{"compound": "Al2Rh3Mo", "space_group": "P4/mmm", "system": "-0.75% uniaxial strain along [001]", "method": "r²SCAN", "V/N [Å^3/atom]": 13.6}
{"compound": "ZnAl2O4 spinel", "space_group": "Fd-3m", "system": "-0.5% uniaxial strain along [110]", "method": "LAK", "remark": "doubtful", "mh* (harmonic average over directions) [mₑ]": 0.957}
{"compound": "TiMnFePt", "space_group": "F-43m", "system": "+2.25% biaxial strain in the (001) plane, other dimensions held", "method": "GGA-PBEsol", "magnetic moment [μB per atom]": 1.25}
{"compound": "Pb3PdP4", "space_group": "I-42m", "method": "GGA-PBEsol", "V/N [Å^3/atom]": 26.2}
{"compound": "C52H46O4", "space_group": "P-1", "system": "at 3 GPa", "method": "non-SCC DFTB+LJ (tight binding)", "theoretical direct band gap [eV]": 2.248}
{"compound": "SnCu", "space_group": "I4/mmm", "measured": "SnCu (P63/mmc): volume 19.33 Å³/atom (diffraction)", "method": "GGA-PBEsol", "V/N [Å^3/atom]": 18.9}
{"compound": "Ba2InGaO5", "space_group": "Cm", "system": "+1% biaxial strain in the (001) plane, other dimensions held", "method": "LDA", "theoretical direct band gap [eV]": 1.921}
{"compound": "B4SbAsP2", "space_group": "Pm", "system": "+1.5% shear strain between [010] and [001]", "method": "GGA-PBEsol", "ΔE vs. the undeformed cell [meV atom⁻¹]": 0.953, "τ [GPa]": 1.534}